Cu2CrCl6 (R3) was studied in rev-vdW-DF2 (remark: doubtful), where its formation energy equals -0.86 eV per atom.

Within GW (G₀W₀@r2SCAN), Ge1 Hf2 O8 Si1 (Cmmm, orthorhombic) is found to have a calculated band gap of 3.77 eV.

Hg1 Na2 S1 Se3 Sn1 (Cm, monoclinic) was studied in GGA-PBEsol, where its elastic Debye temperature equals 141.6 K.

Within PBEsol+DMFT, hexagonal CrSi2 is found to have a largest lasting moment of a d shell in the paramagnet of 0.066 μB and a largest instantaneous moment of a d shell of 1.807 μB.

Within r2SCAN+D4, F3 P1 (Ama2, orthorhombic) (+1.5% biaxial strain in the (100) plane, other dimensions held) is found to have a hole mass (harmonic mean over directions) of 5.025 m_e.

Ge2 Mo1 Si2 Ti1 (F222, orthorhombic) was studied in r2SCAN+SOC, where its density of states within about 0.2 eV of the Fermi level equals 0.334 states/eV per atom.

Within DFT-LDA, As1 P1 Ta2 (Imm2, orthorhombic) (Imm2 order with 50% unlike pairs) is found to have a calculated band gap of 0.00 eV.

Pt4 Rh3 (Immm, orthorhombic) (at 8 GPa) was studied in GGA-PBEsol, where its density of states within about 0.2 eV of the Fermi level equals 1.675 states/eV per atom.

Within HSE, Ti2NbCo6Ni3 (R3m) (+1% biaxial strain in the (11-20) plane) is found to have a volume of 11.4 Å³ per atom.

When C26H8F4N4S2 (P21/c) is measured, the volume is 12.05 Å³/atom (298 K, diffraction). Within HSE06+D3, C26H8F4N4S2 (P21/c, monoclinic) is found to have a volume of 12.0 Å³ per atom.

Within r2SCAN0, Cd1 Ge1 Se4 Zn1 (I-4, tetragonal) (-4.5% biaxial strain in the (001) plane, other dimensions held) is found to have a calculated smallest direct gap of 2.865 eV.

Within HSE, In3 Mg1 (Pm-3m, cubic) is found to have a calculated band gap of 0.00 eV.